Calculated properties

CsRa2Cr2F11 in I4/mmm by r²SCAN+U -> largest spin moment within a sphere 2.40 μB
FeRh2Pt9 in P4/mmm by r²SCAN -> largest spin moment within a sphere 3.57 μB
BaCr2P2 in I4/mmm by r²SCAN -> largest spin moment within a sphere 2.80 μB
RhUS3 in Pnma by r²SCAN -> largest spin moment within a sphere 1.97 μB, best other order less best altermagnet -15 meV per magnetic atom
Sr2MnMoO6 in C2/c by r²SCAN+U -> largest spin moment within a sphere 4.15 μB, best other order less best altermagnet -6.8 meV per magnetic atom [measured: Sr2MnMoO6 (P21/c): ordered moment = 4.17 μB (for Mn, 1.8 K, neutron powder diffraction)]
Ti3WMn2 in P4/mmm by r²SCAN -> largest spin moment within a sphere 3.18 μB
Ba2Co4Ge3As in Amm2 by r²SCAN -> largest spin moment within a sphere 1.38 μB, best other order less best altermagnet -0.4 meV per magnetic atom
Y2TiVO6 in P2_1/c by r²SCAN+U -> largest spin moment within a sphere 2.09 μB, mean spin splitting in the top 1 eV of filled states 0.021 eV, mean spin splitting in the bottom 1 eV of empty states 0.023 eV, best other order less best altermagnet 0.0 meV per magnetic atom
RbSc2Cl6 in C2/m by r²SCAN+rVV10 -> largest spin moment within a sphere 0.32 μB
TlCdFeCl5 in C2/c by r²SCAN+U+rVV10 -> largest spin moment within a sphere 3.51 μB
MnRu6Ga5 in Cmmm by r²SCAN -> largest spin moment within a sphere 3.13 μB
Mn2Pd2Pt in Immm by r²SCAN -> largest spin moment within a sphere 4.08 μB
CsGdTeS in P-6m2 by r²SCAN+rVV10 -> largest spin moment within a sphere 6.99 μB, best other order less best altermagnet -1.5 meV per magnetic atom
NiGeO3 in Pmma by r²SCAN+U -> largest spin moment within a sphere 1.69 μB, best other order less best altermagnet -1.8 meV per magnetic atom
MnAu8 in I4/mmm by r²SCAN -> largest spin moment within a sphere 4.37 μB
KMnP in P4/nmm by r²SCAN -> largest spin moment within a sphere 3.91 μB [measured: ordered moment = 3.96 μB (powder, for Mn, 12 K, neutron diffraction)]